With HSE06+D3, we obtain for yellow-phase cesium tin triiodide (Pnma, no. 62) a calculated bandgap energy of 2.63 eV.

Calculations on defect chalcopyrite cadmium thiogallate (I-4, no. 82) (at the r2SCAN geometry) with HSE yield a calculated bandgap energy of 3.30 eV. In the lab, CdGa2S4 (I-4) shows a band gap of 3.44 eV (defect chalcopyrite, 298 K).

With BLYP, we obtain for KYbSiS4 (P21) a calculated bandgap energy of 0.09 eV. Experiment gives KYbSiS4 (monoclinic) a band gap of 2.34 eV (single crystal).

With DD-RSH-CAM, we obtain for monoclinic Na6OS8Si3 (P2_1/c, no. 14) (at the r2SCAN geometry) a calculated bandgap energy of 5.88 eV. Experiment gives Na6OS8Si3 (monoclinic) a band gap of 3.57 eV.

Calculations on orthorhombic zirconium triiodide (ZrI3) (Pmmn, no. 59) with HSE06, corrected for spin-orbit coupling yield a calculated bandgap energy of 1.14 eV.

Calculations on tetragonal B8Cd12Ge17O58 (P-4, no. 81) with GGA-PBEsol yield a calculated bandgap energy of 2.01 eV. When B8Cd12Ge17O58 (phase not stated) is measured, the band gap is 4.27 eV (powder).

Calculations on orthorhombic barium tetratitanate (BaTi4O9) (Pmmn, no. 59) with r2SCAN+D4 yield a calculated bandgap energy of 3.25 eV. In experiments on it, the band gap is 3.7 eV.

With LAK, we obtain for orthorhombic Ba2InSe5Sm (Cmc2_1, no. 36) (cell and ions relaxed in r2SCAN+rVV10) (remark: 4f levels left out) a calculated bandgap energy of 1.88 eV.

Calculations on rhombohedral In2S5Zn2 (R3m, no. 160) with r²SCAN yield a calculated bandgap energy of 0.26 eV. When In2S5Zn2 (R3m) is measured, the band gap is 2.62 eV (IIIa, 300 K, direct, E perpendicular to c, reflection).

With r2SCAN+D3, we obtain for β-K2SO4-type thallium(I) selenate (remark: D3 may have made this false) a calculated bandgap energy of 3.82 eV.

With HSE, we obtain for monoclinic CuMnO2 a calculated bandgap energy of 2.13 eV.

Calculations on tetragonal Br5RbSn2 (I4/mcm, no. 140) (cell and ions relaxed in r2SCAN+rVV10) with DD-r2SCANH with spin-orbit coupling yield a calculated bandgap energy of 3.65 eV. When it is measured, the band gap is 3.08 eV (powder, diffuse reflectance).